DFT results

SnPbGe₃Si₃ (space group Pm) by PBEsol0 -> volume 24.2 Å³ per atom
In4BiSb3 (space group I4mm), at 1.5 GPa by r²SCAN -> volume 28.9 Å³ per atom
CaSnSeO6 (space group P312) by r²SCAN+D3(BJ) -> volume 12.5 Å³ per atom
ruthenium metal (space group Pm-3n) by PET-OMat-S (machine-learned potential) -> volume 14.2 Å³ per atom [lab value: Ru (P63/mmc): volume 13.55 Å³/atom (diffraction)]
ZrTiSe₂Te₂ (space group P3m1), ε_[11-20] = -1%, uniaxial by HSE06+D3(BJ) -> volume 24.1 Å³ per atom
ZrGeSb (space group P4/nmm), ε_[001] = -1%, uniaxial by r²SCAN+SOC -> volume 21.1 Å³ per atom
MgCd₂Zn₄O₇ (space group Cm), +1% isotropic strain within the (001) plane by GGA-PBEsol -> volume 10.7 Å³ per atom
Ag₂CdGeS₂Te₂ (space group C2) by r²SCAN -> volume 27.1 Å³ per atom